Simulation summary

C in R-3m, 2D sheet, layer count 3 / rev-vdW-DF2 / work function 4.44 eV; vs experiment: C (graphene monolayer, P63/mmc): work function 4.4 eV (monolayer, UPS)